cubic SrCr7O12 (Im-3) by MACE-MPA-0 (machine-learned potential) → min. optical phonon freq. at Γ (imag. as negative) -119.7 cm-1
orthorhombic Ta2O5 (Pmmn), uniaxial [100] strain of -1% by r2SCAN meta-GGA → calculated Eg (direct) 3.298 eV [experiment: unstrained Ta2O5 (Amm2): band gap = 4.0 eV (powder, diffuse reflectance)]
ZnNi3 (I4/mmm), on the lattice of NbNi3 by r2SCAN meta-GGA → average DOS within approximately ±0.2 eV of the Fermi level 0.888 states/eV per atom, average Fermi velocity 2.689 10⁵ m/s, DOS spin polarization near EF -65.55 %, maximum spin magnetic moment on a single atom 0.783 Bohr magnetons
monoclinic Sr2LaTaO6 (C2/m) by GGA-PBEsol → average volume per atom 15 Å³ per atom
tetragonal ordered InSb0.5As0.5 (P-4m2), uniaxial [110] strain of +1% by GGA-PBEsol → ΔE vs. the undeformed cell 0.292 meV atom⁻¹, uniaxial stress (tension positive) 0.360 GPa
monoclinic InBiSb2S3Te3 (Pm) by PET-MAD-S 1.6+D3(BJ) (machine-learned potential) (remark: without LO-TO splitting) → top zone-centre optical mode 253 cm-1
cubic PuSi (F-43m) by HSE06 hybrid DFT (remark: not the ground state) → calculated electronic band gap 0.0 eV
cubic NbRu2Zn (Fm-3m), lattice fixed to that of WRu2Zn by r2SCAN meta-GGA → C44 126.9 GPa, Hill-averaged Poisson ratio 0.335, vL (polycrystal) 6.184 km/s, isotropic aggregate VS 3.078 km/s, θD from elastic constants 426.3 K
Y4CSn2 (I4/mmm) by HSE06 hybrid DFT (remark: doubtful: it includes the strain energy of another functional's geometry) → ΔHf -0.9 eV/atom
orthorhombic ScNaSnS4 (Imma) by r²SCAN+D3(BJ)-ATM → orientationally averaged effective hole mass (harmonic average) 1.053 mₑ
orthorhombic La3Co2Sn7 (Cmmm) by TM (remark: doubtful: it includes the strain energy of another functional's geometry) → ΔHf -0.7 eV/atom
rhombohedral PbZnTe2 (R-3m), P = 1.5 GPa by GGA-PBEsol → calculated electronic band gap 0.0 eV
trigonal Ga2Al2NSb3 (P3m1), lattice fixed to that of Ga2Al2NAs3 by r²SCAN+rVV10 → average DOS within approximately ±0.2 eV of the Fermi level 0.118 states/eV per atom
trigonal Ba3OS2 (P-3m1), ordered P3m1 structure with 17% unlike-atom pairs by PBEsol+D3 (remark: doubtful: it includes the strain energy of another functional's geometry) → ΔHf -2.5 eV/atom
BaGe3Te4 (Pm), +1.5% biaxial strain in the (100) plane, other dimensions held by TASK → electron effective mass 0.36 mₑ
HfCuPb (Pnma) by WC → average DOS within approximately ±0.4 eV of the Fermi level 0.536 states/eV per atom